Calculations on Zr2HS3Cl3 (space group Cm) with GW (G₀W₀@r2SCAN) yield a theoretical band gap of 3.83 eV.
Calculations on bertrandite Be$_{4}$Si$_{2}$O$_{7}$(OH)$_{2}$ with r2SCAN+rVV10 yield a theoretical band gap of 6.66 eV.
Calculations on Rb2LiLaF6 (space group Fm-3m) with r²SCAN yield a theoretical band gap of 7.48 eV.
Calculations on Cs$_{2}$Mo$_{3}$S$_{3}$ (space group P-6m2) with r2SCAN+rVV10 yield a theoretical band gap of 0.00 eV.
Calculations on K$_{2}$CdSnS$_{4}$ (space group I-4) with r²SCAN yield a theoretical band gap of 2.37 eV. Experiment gives K2CdSnS4 (monoclinic) a band gap of 2.2 eV.
Calculations on BaSbS$_{3}$ (space group P2$_{1}$/c) with HSE06 yield a theoretical band gap of 2.78 eV.
With GW (G₀W₀@r2SCAN), we obtain for NaLi$_{2}$TaO$_{4}$ (space group C2/m) a theoretical band gap of 5.84 eV.
Calculations on TlAg$_{2}$AlSe$_{4}$ (space group I-4) with HSE06 yield a theoretical band gap of 1.02 eV.
With r²SCAN, we obtain for Ta$_{7}$Ga (space group P4/mmm) a theoretical band gap of 0.00 eV.
With HSE06, we obtain for Ga$_{2}$ICl$_{7}$ (space group C2) a theoretical band gap of 3.06 eV.
Calculations on Pt2Cu2BeSi (space group P4/mmm) with r²SCAN yield a theoretical band gap of 0.00 eV.
Calculations on TlBH4 (space group P4/nmm) with HSE06 yield a theoretical band gap of 3.79 eV.
With HSE06, we obtain for Mg$_{3}$GeSe$_{4}$ (space group R3m) a theoretical band gap of 0.19 eV.
Calculations on LiTaOF$_{4}$ (space group Cc) with GW (G₀W₀@r2SCAN) yield a theoretical band gap of 7.65 eV.
With r²SCAN, we obtain for Li$_{15}$Cu$_{8}$Si$_{8}$ (space group R3m) a theoretical band gap of 0.00 eV.
With r2SCAN+rVV10, we obtain for Rb$_{2}$Nb$_{2}$OSe$_{5}$ (space group P2$_{1}$) a theoretical band gap of 1.13 eV.
Calculations on RbKAu$_{2}$I$_{4}$ (space group I222) with HSE06 yield a theoretical band gap of 3.15 eV.
With HSE06, we obtain for cubic SnWO$_{4}$ a theoretical band gap of 4.72 eV. Measurements on SnWO4 (P213) find a band gap of 2.6 eV (β, cubic).
With HSE06, we obtain for Y$_{2}$Ti$_{3}$MoO$_{12}$ (space group P2$_{1}$/c) a theoretical band gap of 3.72 eV.
Calculations on LuBi$_{3}$O$_{6}$ (space group R3) with HSE06 yield a theoretical band gap of 3.29 eV.
Calculations on Ba(N$_{3}$)Cl (space group P2$_{1}$/m) with r²SCAN yield a theoretical band gap of 4.53 eV.
Calculations on Li$_{2}$HgZn (space group Fm-3m) with r2SCAN+rVV10 yield a theoretical band gap of 0.00 eV.
Calculations on AgCdAsO$_{4}$ (space group Fdd2) with r²SCAN yield a theoretical band gap of 0.93 eV.
Calculations on M'-YTaO$_{4}$ with HSE06 yield a theoretical band gap of 5.76 eV. Experiment gives it a band gap of 5.1 eV (powder, absorption edge and luminescence excitation).
With DD-r2SCANH with spin-orbit coupling, we obtain for cubic K2SnCl6 (space group Fm-3m) a theoretical band gap of 5.51 eV.
Calculations on Cr$_{2}$S$_{3}$ (space group C2/m) with HSE06 yield a theoretical band gap of 1.06 eV. As measured, Cr2S3 (R-3) has a band gap of 0.98 eV (powder, UV-Vis absorption).
With r2SCAN+rVV10, we obtain for GeS$_{2}$ (space group Pmc2$_{1}$) a theoretical band gap of 1.69 eV. Experiment gives GeS2 (phase not stated) a band gap of 3.4 eV.
With HSE06, we obtain for RbTlI$_{4}$ (space group I4mm) a theoretical band gap of 2.31 eV.
With HSE06, we obtain for LiSbSe$_{2}$ (space group Fdd2) a theoretical band gap of 0.79 eV.
With r²SCAN, we obtain for Cs3P11 (space group R32) a theoretical band gap of 2.14 eV.
Calculations on Li$_{3}$WO$_{3}$N (space group I-43m) with r²SCAN yield a theoretical band gap of 2.27 eV.
Calculations on CaNi$_{2}$GeP (space group I4mm) with r²SCAN yield a theoretical band gap of 0.00 eV.